Mo2WTiSi4 (space group Pmm2, orthorhombic)
functional: MACE-MPA-0 (machine-learned potential)
remark: doubtful: it relaxed to a cell whose proportions differ from the given one's by over 8%; without LO-TO splitting
highest Γ-point phonon frequency: 348 1/cm

Si-III
functional: PBEsol
remark: without LO-TO splitting
highest Γ-point phonon frequency: 458 1/cm
observed: Si (diamond cubic, Fd-3m): highest zone-centre phonon 520.4 cm⁻¹ (Raman spectroscopy)

HfO2 (space group Pmn2_1, orthorhombic)
functional: PBEsol
remark: without LO-TO splitting
highest Γ-point phonon frequency: 681 1/cm
observed: HfO2 (monoclinic, P21/c): highest zone-centre phonon 774 cm⁻¹ (highest Raman-active mode, Raman spectroscopy)

W3Ta (space group Pm-3n)
functional: PET-OMAD-S (machine-learned potential)
remark: without LO-TO splitting
highest Γ-point phonon frequency: 214 1/cm

Sc7AlN8 (space group Cmmm, orthorhombic)
functional: r2SCAN
remark: without LO-TO splitting
highest Γ-point phonon frequency: 678 1/cm

Ac2Lu2Te5S (space group Cm)
functional: PET-MAD-S 1.6 (machine-learned potential)
remark: without LO-TO splitting
highest Γ-point phonon frequency: 214 1/cm

Ba2GeO4 (space group I4/mmm, tetragonal), uniaxial [001] strain of +2%, laterally clamped
functional: rigid-ion Morse (force field)
remark: without LO-TO splitting
highest Γ-point phonon frequency: 667 1/cm

Sc2Ni2Pb (space group Immm)
functional: HSE06
remark: without LO-TO splitting
highest Γ-point phonon frequency: 255 1/cm

Zr2HfGa5 (space group I4mm, tetragonal)
functional: PET-OMat-S (machine-learned potential)
remark: without LO-TO splitting
highest Γ-point phonon frequency: 241 1/cm

NbV2Zn3 (space group C2/m, monoclinic), same cell size and shape as NbV2Al3
functional: PBEsol
remark: without LO-TO splitting
highest Γ-point phonon frequency: 249 1/cm

GdSc4 (space group I4/mmm, tetragonal)
functional: MACE-MPA-0 (machine-learned potential)
remark: not the ground state; without LO-TO splitting
highest Γ-point phonon frequency: 196 1/cm

Ba2Ca2SiGeO8 (space group Pm, monoclinic)
functional: MACE-MPA-0 (machine-learned potential)
remark: without LO-TO splitting
highest Γ-point phonon frequency: 869 1/cm

ZnRh2In (space group Fm-3m, cubic)
functional: CHGNet 0.3.0 (machine-learned potential)
remark: without LO-TO splitting
highest Γ-point phonon frequency: 129 1/cm

W3Rh5 (space group Amm2, orthorhombic), at p = 6 GPa
functional: r2SCAN
remark: without LO-TO splitting
highest Γ-point phonon frequency: 257 1/cm

RbCu2VS4 (space group Ama2, orthorhombic), [100], [010] shear strain component = +4.5%
functional: r2SCAN
remark: without LO-TO splitting
highest Γ-point phonon frequency: 484 1/cm

WNbC2 (space group Pmm2, orthorhombic)
functional: HSE06
remark: without LO-TO splitting
highest Γ-point phonon frequency: 652 1/cm

Hf2PbC (space group P6_3/mmc, hexagonal), biaxial ε_∥ = +0.75%, (0001) plane
functional: r2SCAN
remark: without LO-TO splitting
highest Γ-point phonon frequency: 574 1/cm

Al5P2As3 (space group Cm, monoclinic), at p = 6 GPa
functional: MACE-MPA-0 (machine-learned potential)
remark: without LO-TO splitting
highest Γ-point phonon frequency: 440 1/cm

Zn3Sc2Os (space group P4/mmm, tetragonal)
functional: SevenNet-0 (machine-learned potential)
remark: without LO-TO splitting
highest Γ-point phonon frequency: 257 1/cm

Sr2FeO2F2 (space group I4/mmm, tetragonal)
functional: PBEsol
remark: without LO-TO splitting
highest Γ-point phonon frequency: 480 1/cm

SrZnP (space group C2/m, monoclinic)
functional: HSE06
remark: without LO-TO splitting
highest Γ-point phonon frequency: 256 1/cm

NaHgSbS4 (space group I-4, tetragonal)
functional: HSE06
remark: without LO-TO splitting
highest Γ-point phonon frequency: 384 1/cm

AlBNP (space group Pmm2, orthorhombic)
functional: PET-MAD-S 1.6 (machine-learned potential)
remark: doubtful: it relaxed to a cell whose proportions differ from the given one's by over 8%; without LO-TO splitting
highest Γ-point phonon frequency: 817 1/cm

Mg4AlSn (space group P4/mmm, tetragonal)
functional: rVV10
remark: without LO-TO splitting
highest Γ-point phonon frequency: 263 1/cm